Benchmark for KPbO2 (P-1)

Volume
- calculated, DFT-r2SCAN: 17.74 Å³/atom
- lab: 17.58 Å³/atom (diffraction)